orthorhombic Sr2HfTiO6 [Pmm2], +2% uniaxial deformation along [010] / DFT (PBEsol) (remark: doubtful) / direction-averaged hole mass m_h (harmonic mean): 1.458 m0
monoclinic GaAl2AsSb2 [Pm], shear strain of +2.25% between the [010] and [100] directions / PW91 / direction-averaged hole mass m_h (harmonic mean): 0.265 m0 / energy relative to the unstrained structure: 1.770 meV atom⁻¹ / stress in shear: 0.897 GPa
orthorhombic BiSeCl (bismuth selenochloride) [Pnma] / PBE+D3(BJ) / theoretical density: 6.538 g/cc / mean nearest-neighbour distance: 2.839 Å / cell parameter a: 7.036 Å / cell parameter along the b axis: 4.003 Å / lattice constant c: 11.66 Å / mean bond length between the Se site and its 3 nearest neighbours: 2.814 Å
cubic Ni20B6Sn3 [Fm-3m], +1.5% uniaxial deformation along [111] / DFT (PBEsol) / largest atomic spin magnetic moment: 0.043 Bohr magnetons / energy relative to the unstrained structure: 1.649 meV atom⁻¹ / longitudinal stress in uniaxial tension (+) or compression (−): 3.423 GPa
orthorhombic MnCoPdNi [Pmmm], biaxially strained by +1% in the (001) plane / DFT (LDA) (remark: doubtful) / Fermi velocity averaged over the Fermi surface: 2.229 10⁵ m/s
hexagonal Eu2YNi9Ga6 [P6/mmm] / PBE+U / largest atomic spin magnetic moment: 6.700 Bohr magnetons
trigonal ScGe2SbTe5 [P3m1] / DFT (LDA) / ΔH_f: -0.42 eV/atom
orthorhombic Zr2WVO8 [Cmmm], biaxially strained by -1% in the (001) plane / DFT (r2SCAN) / volume per atom: 11.9 A^3/atom
tetragonal LiAu6Cd [P4/mmm], shear strain of +3% between the [110] and [001] directions / DFT (PBEsol) (remark: doubtful) / density of electronic states g(E) within roughly 0.2 eV on either side of the Fermi level: 0.302 states/eV per atom
1T-tin disulfide, -2% uniaxial deformation along [11-20] / PBE+D3(BJ) / avg. transverse strain ε_T: 0.574 %
Hf2Au3In3 [Amm2] / RPBE / ΔH_f: -0.19 eV/atom
trigonal TiMoN2 [P-3m1] / DFT (r2SCAN) / density of electronic states g(E) within roughly 0.2 eV on either side of the Fermi level: 0.326 states/eV per atom / Fermi velocity averaged over the Fermi surface: 3.543 10⁵ m/s
monoclinic Ge2HfN4 [P2_1/m] / DFT (PBE) / volume per atom: 14.1 A^3/atom
trigonal ZrTi2N3 [P-3m1] / DFT (r2SCAN) / density of electronic states g(E) within roughly 0.2 eV on either side of the Fermi level: 0.353 states/eV per atom
moissanite-6H (silicon carbide), initial space group P63mc / PBE+D3 / calculated E_g: 2.10 eV [measured: band gap 3.0 eV (6H, 300 K)]
monoclinic CoAuAs2S2 [P2_1], biaxially strained by +3% in the (010) plane / DFT (PBE) / largest As–ligand distance in the first coordination shell: 2.698 Å / out-of-plane strain normal to (010): -2.049 %
trigonal Ga3AlP3Sb [P3m1] / GFN1-xTB (tight binding) / Hill shear modulus: 27.26 GPa / VRH Young's modulus: 72.21 GPa / elastic modulus C11: 103.5 GPa / elastic modulus C12: 60.36 GPa / elastic modulus C13: 36.32 GPa / elastic modulus C33: 144.1 GPa
tetragonal Sc3GaN4 [P4/mmm], keeping the Sc3InN4 lattice / PET-OMat-S (machine-learned potential) / Hill shear modulus: 112.5 GPa / VRH Young's modulus: 269.7 GPa / elastic modulus C11: 338.7 GPa / elastic modulus C12: 16.83 GPa / elastic modulus C13: 102.9 GPa / elastic modulus C33: 220.8 GPa
trigonal CrHf4NbN6 [P-3m1] / optB86b-vdW / magnetic moment: 0.15 μB per atom
rhombohedral Ge5SiC2 [R3m], biaxially strained by +2% in the (0001) plane, cell otherwise fixed / AM05 / energy relative to the unstrained structure: 8.318 meV atom⁻¹ / average in-plane stress (tensile positive): 3.821 GPa
rhombohedral Au3AsS3 [R3c] / DFT (PBEsol) / theoretical density: 8.791 g/cc / mean nearest-neighbour distance: 2.314 Å / cell parameter a: 10.53 Å / lattice constant c: 8.989 Å / mean bond length between the Au site and its 3 nearest neighbours: 2.597 Å
AuCoPO4 [Cmcm] / PBE+U / ΔH_f: -1.58 eV/atom
Sc3AlN [Pm-3m] / DFT (r2SCAN) / bulk modulus B_0: 116 GPa
BN [Fm-3m] / r²SCAN+rVV10 / volume per atom: 5.3 A^3/atom [measured: BN (F-43m): volume 5.91 Å³/atom (diffraction)]